Calculated properties

Compound; Space group; System; lab value; Theory; Remark; Result
AgIn2MnTe4; I-42m, No. 121; -; -; PBEsol; -; "DOS near E_F (about ±0.2 eV) 0.356 states/eV per atom; near-E_F spin polarization -75.90 %; arithmetic mean of the Voigt and Reuss shear moduli 10.07 GPa; Hill-averaged Young's modulus 27.77 GPa; elastic stiffness coefficient c11 49.53 GPa; elastic stiffness coefficient c12 32.42 GPa"
C8H12O4; P-1; -; -; HSE06+D3; doubtful; m_e* 4.19 m_0
C4H3F2N; Pbca; -; volume 10.40 Å³/atom (120 K, diffraction); rVV10; -; volume per atom 10.0 Å³/atom
CdPtSn; F-43m, No. 216; keeping the MgPtSn lattice; -; PBEsol; -; calculated VBM–CBM gap 0.00 eV
hexagonal Pd2Si; -; uniaxial [11-20] strain of -1.5%; -; SevenNet-0 (machine-learned potential); -; "strain energy 0.655 meV/atom; uniaxial stress σ (positive in tension) -0.998 GPa"
Lu5TiZn6; Immm, No. 71; keeping the Y5TiZn6 lattice; -; MACE-MPA-0 (machine-learned potential); -; bulk modulus 49 GPa
Cl4Cs2I2Nb; I4/mmm, No. 139; -; -; r2SCAN; -; DOS near E_F (about ±0.2 eV) 1.104 states/eV per atom
RhSn2; Fm-3m, No. 225; -; -; v2-sregTM; -; "DOS near E_F (about ±0.2 eV) 0.389 states/eV per atom; average Fermi velocity 8.260 10⁵ m/s"
In3S4; C2/m, No. 12; -; In3S4 (Fd-3m): volume 22.02 Å³/atom (diffraction); r2SCAN; -; volume per atom 22.8 Å³/atom
Ag2SSe3SiZn; Cm, No. 8; biaxially strained by +2.4% in the (001) plane; -; LAK; -; calculated direct band gap 1.522 eV
Co3Ga; Cmcm; spins ferromagnetic; -; LDA; -; magnetization M 0.73 μB/atom
AgI6Na; P-1, No. 2; biaxially strained by +0.75% in the (001) plane; -; LC-ωPBE; doubtful: it relaxed to a cell whose proportions differ from the given one's by over 8%; calculated VBM–CBM gap 5.43 eV
Pd5RhCo10; C222; -; -; PBEsol; -; "DOS near E_F (about ±0.4 eV) 1.151 states/eV per atom; near-E_F spin polarization -60.04 %; maximum atom-resolved spin moment 1.832 μB"
NiPd2; I4/mmm, No. 139; spin-polarized, FM; -; rVV10; -; "DOS near E_F (about ±0.4 eV) 1.464 states/eV per atom; near-E_F spin polarization -51.98 %; maximum atom-resolved spin moment 0.881 μB"
USb2; Pnma; -; USb2 (P4/nmm): formation enthalpy -176 kJ/mol (at 298 K, from a table of recommended values); PBEsol; -; heat of formation -0.16 eV/atom
LiAlSe2; I-42d; -; -; HSE06; -; volume per atom 23.1 Å³/atom